| Formula | Symmetry | Case | Functional | Computed band-gap energy [eV] | lab value |
|---|---|---|---|---|---|
| SnPbO2 | P21/m | 4 + 4 superlattice | HSE12s | 0.37 | - |
| Nb2Ti | #63 | - | HISS | 0.00 | - |
| Cu2ScAlO4 | R-3m | 1 + 1 superlattice | DSH | 4.12 | - |
| ordered Hf0.5Zr0.5S1.75Te0.25 | #8 | - | LDA | 0.00 | - |
| SrAg2Al | Cmcm | - | r²SCAN | 0.00 | - |
| Ir3Mo | #194 | - | r²SCAN | 0.00 | - |
| ordered RbTe0.5Se0.5S2 | #1 | - | GW (G0W0 from r2SCAN) | 2.41 | - |
| GaAgSeS | #115 | (2,2) superlattice | HSE06 | 1.17 | GaAgSeS (alloy, I-42d): band gap = 2.33 eV (nanostructure, UV-vis absorption edge extrapolation) |
| Ir4SiGe | Pmc21 | 1 + 1 superlattice | r²SCAN | 0.00 | - |
| MnCuNaTeSe | #156 | (3,3) superlattice | vdW-DF-C09 | 0.15 | - |
| Ir3Cr | #221 | - | HSE06 | 0.00 | - |
| NiSiGe | #129 | (1,1) superlattice | HSE06 | 0.00 | - |
| Li2TaNbO4 | P-6m2 | 1 + 1 superlattice | HSE06 | 2.35 | - |
| ordered Ga0.5Al0.25In0.25O | #166 | (1,1) superlattice | LDA | 0.00 | - |
| SnHf3 | #223 | - | BLYP | 0.00 | - |
| GaHg3Ba4 | #25 | - | r2SCAN+D3(BJ)-ATM | 0.00 | - |